We ran MACE-MPA-0 (machine-learned potential) on AuCoSn2 (space group P-3m1, no. 164) and found that its atomic volume is 19.8 Å3/atom.
When Ge2O8SiZr (space group P3, no. 143) is calculated with SevenNet-l3i5 (machine-learned potential), the atomic volume is 20.2 Å3/atom.
We ran rigid-ion Morse (force field) on ordered MgSn0.5Ge0.5O3 (space group R3, no. 146) (under biaxial strain of -2% in the (11-20) plane) and found that its atomic volume is 10.1 Å3/atom.
We ran DFT (PBE) on GeO4Ti (space group P-421m, no. 113) (under biaxial strain of -2.25% in the (001) plane) and found that its atomic volume is 9.9 Å3/atom.
When PVO4 (space group Cmmm) (-1.2% biaxial strain in the (001) plane) is calculated with DFT (PBEsol), the atomic volume is 8.4 Å3/atom. When unstrained PVO4 (Cmcm) is measured, the volume is 10.65 Å³/atom (diffraction).
When ordered Hf0.25Ti0.75N (space group P4/mmm, no. 123) is calculated with GFN1-xTB (tight binding), the atomic volume is 9.4 Å3/atom.
We ran DFT (PBEsol) on zinc silicon phosphide (ZnSiP2) (space group P4/mmm, no. 123) and found that its atomic volume is 14.5 Å3/atom.
When AgBiO2 (space group P4mm, no. 99) is calculated with PBE+D3(BJ), the atomic volume is 15.2 Å3/atom.
We ran DFT (PBE) on AgCo2Ni (space group P4mm, no. 99) and found that its atomic volume is 12.6 Å3/atom.
When 1T-hafnium disulfide (space group P-3m1, no. 164) is calculated with PET-MAD-S 1.6+D3(BJ) (machine-learned potential), the atomic volume is 22.4 Å3/atom.
When ordered Ba0.5Sr0.5MnO3 (space group P-6m2, no. 187) ((0001)-layered antiferromagnetic order) is calculated with r2SCAN meta-GGA, the atomic volume is 13.1 Å3/atom.
When I2K2Na2O (space group I4/mmm, no. 139) is calculated with DFT (PBEsol), the atomic volume is 30.4 Å3/atom.
When AuGaI4 (space group C2/m, no. 12) (at a pressure of 3 GPa) is calculated with PBE+D3(BJ), the atomic volume is 29.8 Å3/atom.
We ran DFT (PBEsol) on zirconium oxysulfide (ZrOS) (space group P213, no. 198) (under biaxial strain of +2.25% in the (001) plane) and found that its atomic volume is 15.6 Å3/atom. Measurements on unstrained ZrOS (P213) find a volume of 15.40 Å³/atom (diffraction).
When BrFNa (space group I4/mmm, no. 139) is calculated with DFT-LDA, the atomic volume is 17.9 Å3/atom.
We ran r2SCAN meta-GGA on hcp Rh (space group P63/mmc) and found that its atomic volume is 13.8 Å3/atom. In the lab, Rh (Fm-3m) shows a volume of 13.75 Å³/atom (diffraction).